First-principles data

| compound | space group | theory | result | measured |
|---|---|---|---|---|
| TiRh5Ga4 | P4/mmm | r2SCAN meta-GGA | resistivity–mean free path product along the worst axis 22.7 ×10⁻¹⁶ Ω m² | - |
| Ga₃InZn | I4mm | r2SCAN meta-GGA | atomic volume 19 Å3/atom | - |
| AgMg₂Ni₂Zn₅ | P4/mbm | r2SCAN meta-GGA | Ni–Zn nearest-neighbor distance 2.42 angstrom; Mg–Ni nearest-neighbor distance 2.56 angstrom; Ag–Zn nearest-neighbor distance 2.73 angstrom | - |
| Al₂InSc₃ | P4/mmm | r2SCAN meta-GGA | small-sphere absorption in water over the 400–700 nm range 16 μm²/μm³; small-sphere absorption in water over the 700–1350 nm range 6.6 μm²/μm³ | - |
| Ba3In3Ga | C2/m | r2SCAN meta-GGA | mean atoms-in-molecules (AIM) charge on Ba 1.15 e; mean atoms-in-molecules (AIM) charge on In -0.91 e; mean atoms-in-molecules (AIM) charge on Ga -0.74 e | - |
| AgIn₂Se₄ | P4̄2m | r²SCAN+rVV10 | E_form -0.4 eV/atom | - |
| DyMn₁₂ | I4̄m2 | r2SCAN meta-GGA | atomic volume 16 Å3/atom | DyMn12 (I4/mmm): volume 13.76 Å³/atom (diffraction) |
| orthorhombic Br₅PbTl₃ | - | r²SCAN+rVV10 shifted to the HSE06 gap | long-wavelength refractive index 2.31; high-frequency dielectric constant ε∞ 5.36; n(589 nm) 2.45; Δn(λ → ∞) 0.019; birefringence at a wavelength of 589 nm 0.025; Abbe number 13 | - |
| In2SnSbTe4 | P2/m | r²SCAN+rVV10 | Sb–Te nearest-neighbor distance 3.11 angstrom; In–Te nearest-neighbor distance 3.13 angstrom; Sn–Te nearest-neighbor distance 3.13 angstrom | - |
| Au₄SnSr₅ | P4/mmm | r2SCAN meta-GGA | ε″ (interband, 3 eV) 6.3; ε″ (interband, 5 eV) 4.3 | - |
| 2H-BaMnO₃ | P6₃/mmc | r²SCAN+U shifted to the HSE06 gap | E_onset (direct absorption, α = 1/μm) 4.23 eV; theoretical absorption onset relative to the band gap 0.34 eV; E_onset (direct absorption, α = 10/μm) 4.50 eV; 589 nm absorption coefficient due to k-conserving transitions 0.00 per μm; maximum theoretical PV efficiency for a 0.5-micrometer-thick absorber (direct absorption only) 0.0 % | - |
| Ag₃Bi₄S₈ | C2/m | r2SCAN meta-GGA | bandgap calculated with spin–orbit coupling (SOC) 0.00 eV | - |
| Cl₆Cs₃I₂U | C2/m | r²SCAN+U | NV (300 K) 2.9e+20 per cm³; splitting between the top valence band and the next same-spin band 0.01 eV; energy distance to the opposite-spin VBM 0.00 eV | - |
| Pd₃Rb₂Se₄ | Fddd | r²SCAN+rVV10 | electron effective mass mn* (density of states) 2.8 m0; electron effective density of states (Nc) at 300 K 1.2e+20 per cm³; energy of the next conduction band above the lowest one 0.22 eV; hole eff. mass 1.9 m0; valence-band density-of-states effective mass 3.4 m0; NV (300 K) 1.5e+20 per cm³ | - |
| Cl₈KTl₂U | P2/m | r²SCAN+rVV10 | U–Cl nearest-neighbor distance 2.50 angstrom; Tl–Cl nearest-neighbor distance 2.88 angstrom; K–Cl nearest-neighbor distance 3.10 angstrom | - |
| Ca₂O₇Te₂ | Cm | r2SCAN meta-GGA | electron effective mass mn* (density of states) 2.2 m0; electron effective density of states (Nc) at 300 K 8.3e+19 per cm³; energy of the next conduction band above the lowest one 1.37 eV; hole eff. mass 3.7 m0; valence-band density-of-states effective mass 5.5 m0; NV (300 K) 3.3e+20 per cm³ | - |
| Y2MgNi2 | Immm | r2SCAN meta-GGA | atomic volume 20 Å3/atom | - |
| C₁₃H₁₄N₂O | P1̄ | r²SCAN+rVV10 | C–H nearest-neighbor distance 1.08 angstrom; C–O nearest-neighbor distance 1.22 angstrom; C–N nearest-neighbor distance 1.31 angstrom; dNN(C–C) 1.36 angstrom | - |
| NdNi₄Si | Cmmm | r2SCAN meta-GGA | mean atoms-in-molecules (AIM) charge on Nd 1.52 e; mean atoms-in-molecules (AIM) charge on Ni -0.39 e; mean atoms-in-molecules (AIM) charge on Si 0.02 e | - |
| CaCl₆Na₄ | Cmcm | r2SCAN meta-GGA | electron effective mass mn* (density of states) 2.2 m0; electron effective density of states (Nc) at 300 K 8.4e+19 per cm³; energy of the next conduction band above the lowest one 0.00 eV; hole eff. mass 2.9 m0; valence-band density-of-states effective mass 2.9 m0; NV (300 K) 1.2e+20 per cm³ | - |
| Al₂CuIr₂MnV₂ | P4̄m2 | r2SCAN meta-GGA | Cu–Al nearest-neighbor distance 2.57 angstrom; Ir–Al nearest-neighbor distance 2.57 angstrom; V–Ir nearest-neighbor distance 2.57 angstrom; V–Mn nearest-neighbor distance 2.57 angstrom | - |
| FO₄PV | P1̄ | r²SCAN+U | electron m* at 4° relative to [110] 1.6 m0; electron m* at 12° relative to [11̄0] 8.2 m0 | - |
| D022-Al₃Sc | I4/mmm | r2SCAN meta-GGA | reflectance trough wavelength 670 nm; reflectivity at the bottom of the spectral dip 41 % | - |
| Sb₂Se₄Sr | Cmcm | r²SCAN+rVV10 | ΔE(VB1–VB2) 0.17 eV | - |
| Al₁₀CaIr₂ | Cmcm | r2SCAN meta-GGA | unscreened intraband plasma energy 2.62 eV; minimum unscreened plasma energy over polarizations 2.41 eV; energy of the lowest plasmon mode 17.09 eV; solar energy absorption of an opaque layer 40 %; visible light transmittance of a 10 nm film 12 %; spectral width of the hyperbolic regime 0.00 eV | - |
| ErCl3 | C2/m | r²SCAN+rVV10 | Er–Cl nearest-neighbor distance 2.61 angstrom | - |
| CoHfIr | Imma | r2SCAN meta-GGA | resistivity–mean free path product along the worst axis 27.0 ×10⁻¹⁶ Ω m²; charge-current spin polarization Pj 13 % | - |
| Ag₂CuO₄Rh | P2/m | r2SCAN meta-GGA | elastic constant C11 218 GPa; elastic constant C12 92.5 GPa; elastic constant C13 112 GPa; elastic constant C22 218 GPa; elastic constant C23 113 GPa; elastic constant C33 373 GPa | - |
| GdKO₁₂P₄ | C2/c | HSE06 hybrid DFT | theoretical Eg (direct) 7.44 eV | - |
| CaCl₃Cu | C2/c | r²SCAN+rVV10 shifted to the HSE06 gap | E_onset (direct absorption, α = 1/μm) 4.15 eV; theoretical absorption onset relative to the band gap 0.11 eV; E_onset (direct absorption, α = 10/μm) 4.98 eV; 589 nm absorption coefficient due to k-conserving transitions 0.00 per μm; maximum theoretical PV efficiency for a 0.5-micrometer-thick absorber (direct absorption only) 0.0 % | - |
| Mg6CoO8 | Fm-3m | r²SCAN+U shifted to the HSE06 gap | long-wavelength refractive index 1.92; high-frequency dielectric constant ε∞ 3.69; n(589 nm) 2.00; Abbe number 15; E_onset (direct absorption, α = 1/μm) 3.56 eV; theoretical absorption onset relative to the band gap 0.13 eV | - |
| BaCuO₇V₂ | Pnma | r2SCAN meta-GGA | atomic volume 14 Å3/atom | volume 14.17 Å³/atom (diffraction) |